DFT results

Task: estimate the r2SCAN+U result for RbCo(SO4)2 in P-1.
Answer: cell volume per atom 14 Å^3/atom

Task: estimate the r2SCAN+U result for CaMoSbO6 in C2/c.
Answer: cell volume per atom 13 Å^3/atom

Q: What does r2SCAN+rVV10 give for NpOBr in R-3m?
A: The cell volume per atom is 23 Å^3/atom.

Task: estimate the r2SCAN meta-GGA result for ErNi4P2 in P42/mnm.
Answer: cell volume per atom 13 Å^3/atom

Q: What does r2SCAN meta-GGA give for Sc2P in Pnma?
A: The cell volume per atom is 19 Å^3/atom.

Task: estimate the r2SCAN meta-GGA result for DyZn5 in P6/mmm.
Answer: cell volume per atom 16 Å^3/atom
In experiments on it, the volume is 17.75 Å³/atom (diffraction).

Q: What does r2SCAN meta-GGA give for TbRh2Si2 in I4/mmm?
A: The cell volume per atom is 16 Å^3/atom.
In the lab, TbRh2Si2 (I4/mmm) shows a volume of 16.22 Å³/atom (diffraction).

Q: What does r2SCAN meta-GGA give for Sm2Rh3Ge5 in Ibam?
A: The cell volume per atom is 18 Å^3/atom.

Task: estimate the r2SCAN meta-GGA result for TlCuCrS3 in P2_1/m.
Answer: cell volume per atom 20 Å^3/atom

Q: What does r2SCAN meta-GGA give for Sc6IrP2 in P-62m?
A: The cell volume per atom is 19 Å^3/atom.

Q: What does r2SCAN+rVV10 give for fcc Kr in Fm-3m?
A: The cell volume per atom is 43 Å^3/atom.

Task: estimate the r2SCAN meta-GGA result for Mg2RhZn3 in R-3m.
Answer: cell volume per atom 16 Å^3/atom

Q: What does r2SCAN meta-GGA give for MoMn2 in P63/mmc?
A: The cell volume per atom is 14 Å^3/atom.

Task: estimate the r2SCAN meta-GGA result for Ac2H5 in I4_1/amd.
Answer: cell volume per atom 14 Å^3/atom

Task: estimate the r2SCAN+rVV10 result for PaP2O6F2 in P-3m1.
Answer: cell volume per atom 14 Å^3/atom

Task: estimate the r2SCAN meta-GGA result for Ni9InGe2 in P4/mmm.
Answer: cell volume per atom 12 Å^3/atom

Q: What does r2SCAN meta-GGA give for Hf2CuBi in P2_1/m?
A: The cell volume per atom is 21 Å^3/atom.

Q: What does r2SCAN+U+rVV10 give for Mn3Sn5Cl16 in P1?
A: The cell volume per atom is 29 Å^3/atom.

Q: What does r2SCAN meta-GGA give for Ti2MoSn in P4/mmm?
A: The cell volume per atom is 17 Å^3/atom.

Task: estimate the r2SCAN meta-GGA result for Ba4SrSn5O15 in R-3m.
Answer: cell volume per atom 14 Å^3/atom

Task: estimate the r2SCAN meta-GGA result for Na2LiRhO4 in P2/m.
Answer: cell volume per atom 10 Å^3/atom

Task: estimate the r2SCAN meta-GGA result for ErRh2Si2 in I4/mmm.
Answer: cell volume per atom 16 Å^3/atom

Task: estimate the r2SCAN+rVV10 result for NbHTeS in R3m.
Answer: cell volume per atom 18 Å^3/atom

Q: What does r2SCAN meta-GGA give for V2Pd6Au in Fmmm?
A: The cell volume per atom is 15 Å^3/atom.

Task: estimate the r2SCAN+rVV10 result for BaTlBi in P3m1.
Answer: cell volume per atom 37 Å^3/atom

Task: estimate the r2SCAN meta-GGA result for Cu3AuS2 in R-3m.
Answer: cell volume per atom 21 Å^3/atom

Task: estimate the r2SCAN meta-GGA result for Li4MnSc3S8 in R-3m.
Answer: cell volume per atom 18 Å^3/atom

Task: estimate the r2SCAN meta-GGA result for HfTiC in P3m1.
Answer: cell volume per atom 15 Å^3/atom

Task: estimate the r2SCAN meta-GGA result for K2Na2Sb2F10·3H2O in Cmcm.
Answer: cell volume per atom 13 Å^3/atom
Experiment gives K2Na2Sb2H6O3F10 (P21/m) a volume of 12.74 Å³/atom (diffraction).

Q: What does r2SCAN meta-GGA give for RbBeCrS3 in Cmcm?
A: The cell volume per atom is 21 Å^3/atom.

Q: What does r2SCAN meta-GGA give for Sc11Pd4In9 in Cmmm?
A: The cell volume per atom is 21 Å^3/atom.

Task: estimate the r2SCAN meta-GGA result for La5Au in P4/mmm.
Answer: cell volume per atom 35 Å^3/atom